trigonal Al4PAs2Sb in P3m1 | MACE-MPA-0+D3(BJ) (machine-learned potential) | shear modulus (Hill average) 33.30 GPa | Young's modulus (Hill average) 88.19 GPa | elastic constant C11 123.6 GPa | elastic constant C12 62.14 GPa | elastic constant C13 55.86 GPa | elastic constant C33 161.7 GPa
ZnCr2Te4 in Fd-3m | PET-OMat-S (machine-learned potential) | shear modulus (Hill average) 21.84 GPa | Young's modulus (Hill average) 57.39 GPa | elastic constant C11 78.81 GPa | elastic constant C12 37.74 GPa | elastic constant C44 22.75 GPa | Poisson's ratio (Hill average) 0.314
tetragonal VNbC in P4/nmm | MACE-MPA-0 (machine-learned potential) | shear modulus (Hill average) 146.3 GPa | Young's modulus (Hill average) 373.1 GPa | elastic constant C11 472.3 GPa | elastic constant C12 224.0 GPa | elastic constant C13 148.0 GPa | elastic constant C33 502.0 GPa
HfTi4N5 in R-3m | SevenNet-l3i5 (machine-learned potential) | shear modulus (Hill average) 135.0 GPa | Young's modulus (Hill average) 348.4 GPa | elastic constant C11 441.3 GPa | elastic constant C12 182.6 GPa | elastic constant C13 200.7 GPa | elastic constant C33 443.9 GPa; vs experiment: Ti0.8Hf0.2N (alloy, Fm-3m): Young's modulus 447 GPa (film, Berkovich nanoindentation)
rhombohedral B2NP in R3m | PBEsol | shear modulus (Hill average) 187.1 GPa | Young's modulus (Hill average) 438.6 GPa | elastic constant C11 444.2 GPa | elastic constant C12 98.60 GPa | elastic constant C13 80.72 GPa | elastic constant C33 613.7 GPa
TiMo2 in I4/mmm | PET-OMat-S (machine-learned potential) | shear modulus (Hill average) 59.71 GPa | Young's modulus (Hill average) 162.1 GPa | elastic constant C11 311.5 GPa | elastic constant C12 132.7 GPa | elastic constant C13 135.7 GPa | elastic constant C33 274.4 GPa
Na2ClF in P4/mmm | PBE | shear modulus (Hill average) 18.16 GPa | Young's modulus (Hill average) 45.20 GPa | elastic constant C11 53.90 GPa | elastic constant C12 19.88 GPa | elastic constant C13 13.62 GPa
tetragonal OsTaBa2O6 in P4/mmm | MACE-MPA-0 (machine-learned potential) | shear modulus (Hill average) 67.08 GPa | Young's modulus (Hill average) 177.6 GPa | elastic constant C11 248.6 GPa | elastic constant C12 131.2 GPa | elastic constant C13 123.3 GPa | elastic constant C33 256.6 GPa
orthorhombic SnMg2O4 in Pbam | PET-OMat-S (machine-learned potential) | shear modulus (Hill average) 65.42 GPa | Young's modulus (Hill average) 167.7 GPa | energy relative to the Imma structure 40.69 meV/atom | Poisson's ratio (Hill average) 0.282 | longitudinal speed of sound in a polycrystal 6.729 km/s | transverse speed of sound in a polycrystal 3.709 km/s; vs experiment: SnMg2O4 (spinel, Fd-3m): longitudinal speed of sound 6.83 km/s (polycrystal), transverse speed of sound 3.91 km/s (polycrystal)
face-centered cubic Pd | MACE-MPA-0 (machine-learned potential) | shear modulus (Hill average) 46.28 GPa | Young's modulus (Hill average) 125.1 GPa | elastic constant C11 170.7 GPa | elastic constant C12 125.5 GPa | elastic constant C44 74.48 GPa | Poisson's ratio (Hill average) 0.352; vs experiment: shear modulus 48 GPa (polycrystal, 298 K), Young's modulus 117 GPa (cold worked), C11 227.1 GPa (fcc, 298 K), C12 177.1 GPa (single crystal, 293 K, ultrasonic), C44 72 GPa (cubic, single crystal, 298 K, adiabatic), Poisson's ratio 0.39 (polycrystal, 295 K)
monoclinic ordered Si0.5Ge0.5 in Cm | Tersoff (force field) | shear modulus (Hill average) 55.89 GPa | Young's modulus (Hill average) 137.9 GPa | Poisson's ratio (Hill average) 0.234 | Vickers hardness (empirical estimate) 8.440 GPa | longitudinal speed of sound in a polycrystal 6.397 km/s | transverse speed of sound in a polycrystal 3.771 km/s
monoclinic PtNi2Co2Si3 in Pm | SevenNet-l3i5 (machine-learned potential) (remark: doubtful: it relaxed to a cell whose proportions differ from the given one's by over 8%) | shear modulus (Hill average) 47.29 GPa | Young's modulus (Hill average) 128.9 GPa
tetragonal ordered CuCl0.5I0.5 in P4mm | MACE-MPA-0+D3(BJ) (machine-learned potential) | shear modulus (Hill average) 11.37 GPa | Young's modulus (Hill average) 30.25 GPa | elastic constant C11 65.73 GPa | elastic constant C12 16.90 GPa | elastic constant C13 20.65 GPa | elastic constant C33 32.88 GPa
monoclinic Ni3Pt3Ge2Si in Pm | PET-OMat-S (machine-learned potential) | shear modulus (Hill average) 40.44 GPa | Young's modulus (Hill average) 112.6 GPa | Poisson's ratio (Hill average) 0.392 | longitudinal speed of sound in a polycrystal 4.269 km/s | transverse speed of sound in a polycrystal 1.799 km/s | elastic Debye temperature 252.5 K
cubic ordered Mg0.75Zn0.25O in Pm-3m | CHGNet 0.3.0 (machine-learned potential) | shear modulus (Hill average) 70.95 GPa | Young's modulus (Hill average) 180.8 GPa | elastic constant C11 212.4 GPa | elastic constant C12 93.82 GPa | elastic constant C44 79.98 GPa | Poisson's ratio (Hill average) 0.274
fluorite CdF2 in Fm-3m | PBE | shear modulus (Hill average) 27.05 GPa | Young's modulus (Hill average) 74.03 GPa | elastic constant C11 163.2 GPa | elastic constant C12 59.11 GPa | elastic constant C44 16.90 GPa; vs experiment: shear modulus 32.62 GPa (fluorite, 295 K, Hill average of single-crystal constants, ultrasonic pulse), C11 184 GPa (cubic), C12 67 GPa (cubic), C44 21.75 GPa (fluorite, single crystal, 300 K, ultrasonic)
PdCd3 in Pm-3m | PET-MAD-S 1.6 (machine-learned potential) | shear modulus (Hill average) 23.72 GPa | Young's modulus (Hill average) 65.07 GPa | elastic constant C11 105.5 GPa | elastic constant C12 74.19 GPa | elastic constant C44 31.33 GPa | Poisson's ratio (Hill average) 0.372
ZnSnN2 in R-3m, on the lattice of ZnGeN2 | PBEsol | shear modulus (Hill average) 154.7 GPa | Young's modulus (Hill average) 407.2 GPa | elastic constant C11 639.4 GPa | elastic constant C12 278.7 GPa | elastic constant C13 233.3 GPa
orthorhombic SnSi5 in Cmc2_1 | GFN1-xTB (tight binding) | shear modulus (Hill average) 29.28 GPa | Young's modulus (Hill average) 77.38 GPa | Poisson's ratio (Hill average) 0.321 | Vickers hardness (empirical estimate) 4.421 GPa | longitudinal speed of sound in a polycrystal 6.207 km/s | transverse speed of sound in a polycrystal 3.184 km/s
monoclinic NiCo2PdSi8 in C2/m | MACE-MPA-0 (machine-learned potential) | shear modulus (Hill average) 43.77 GPa | Young's modulus (Hill average) 120.6 GPa | Poisson's ratio (Hill average) 0.378 | longitudinal speed of sound in a polycrystal 6.625 km/s | transverse speed of sound in a polycrystal 2.935 km/s | elastic Debye temperature 410.9 K
ScHfSi in P63/mmc | MACE-MPA-0 (machine-learned potential) | shear modulus (Hill average) 52.62 GPa | Young's modulus (Hill average) 136.0 GPa | elastic constant C11 157.6 GPa | elastic constant C12 95.89 GPa | elastic constant C13 58.11 GPa | elastic constant C33 245.5 GPa
cubic Cu4PtLu in F-43m | PET-OMat-S (machine-learned potential) | shear modulus (Hill average) 46.96 GPa | Young's modulus (Hill average) 126.3 GPa | elastic constant C11 195.6 GPa | elastic constant C12 105.5 GPa | elastic constant C44 48.25 GPa
tetragonal ordered GaP0.2As0.8 in I-4m2 | PET-MAD-S 1.6 (machine-learned potential) | shear modulus (Hill average) 42.01 GPa | Young's modulus (Hill average) 103.8 GPa | elastic constant C11 129.1 GPa | elastic constant C12 20.85 GPa | elastic constant C13 46.03 GPa | elastic constant C33 103.5 GPa
trigonal Al3Ag6Au5 in P3m1 | SevenNet-0 (machine-learned potential) | shear modulus (Hill average) 10.95 GPa | Young's modulus (Hill average) 31.68 GPa | elastic constant C11 102.3 GPa | elastic constant C12 89.15 GPa | elastic constant C13 93.10 GPa | elastic constant C33 143.2 GPa
trigonal AlGa5As5Sb in P3m1 | PBEsol (remark: doubtful) | shear modulus (Hill average) 28.14 GPa | Young's modulus (Hill average) 73.80 GPa | elastic constant C11 100.0 GPa | elastic constant C12 60.45 GPa | elastic constant C13 31.69 GPa | elastic constant C33 139.8 GPa
YScTi2O7 in C2 | SevenNet-l3i5 (machine-learned potential) | shear modulus (Hill average) 40.50 GPa | Young's modulus (Hill average) 109.7 GPa | Poisson's ratio (Hill average) 0.354 | longitudinal speed of sound in a polycrystal 7.037 km/s | transverse speed of sound in a polycrystal 3.343 km/s | elastic Debye temperature 462.0 K
orthorhombic Co4WTi in Pmma | PET-OMat-S (machine-learned potential) | shear modulus (Hill average) 116.2 GPa | Young's modulus (Hill average) 294.4 GPa | Poisson's ratio (Hill average) 0.268 | longitudinal speed of sound in a polycrystal 5.850 km/s | transverse speed of sound in a polycrystal 3.296 km/s | elastic Debye temperature 475.5 K
orthorhombic Ir2RuWO8 in Cmmm | PET-OMat-S (machine-learned potential) | shear modulus (Hill average) 96.33 GPa | Young's modulus (Hill average) 256.4 GPa | Poisson's ratio (Hill average) 0.331 | longitudinal speed of sound in a polycrystal 6.207 km/s | transverse speed of sound in a polycrystal 3.122 km/s | elastic Debye temperature 466.4 K
tetragonal ordered Mg0.5Zn0.5O in P-4m2 | PET-OMAD-S (machine-learned potential) | shear modulus (Hill average) 41.91 GPa | Young's modulus (Hill average) 113.4 GPa | elastic constant C11 205.1 GPa | elastic constant C12 72.87 GPa | elastic constant C13 114.0 GPa | elastic constant C33 149.5 GPa
trigonal AlGa2NP2 in P3m1 | PBEsol | shear modulus (Hill average) 47.48 GPa | Young's modulus (Hill average) 122.6 GPa | elastic constant C11 156.8 GPa | elastic constant C12 66.46 GPa | elastic constant C13 55.89 GPa | elastic constant C33 216.5 GPa
trigonal Al2W3Zr3C4 in P3m1 | PET-OMat-S (machine-learned potential) | shear modulus (Hill average) 107.0 GPa | Young's modulus (Hill average) 268.6 GPa | elastic constant C11 302.9 GPa | elastic constant C12 102.5 GPa | elastic constant C13 136.7 GPa | elastic constant C33 291.8 GPa
cubic In4P3N in P-43m | GFN1-xTB (tight binding) | shear modulus (Hill average) 24.71 GPa | Young's modulus (Hill average) 66.05 GPa | elastic constant C11 91.64 GPa | elastic constant C12 55.25 GPa | elastic constant C44 30.33 GPa | Poisson's ratio (Hill average) 0.337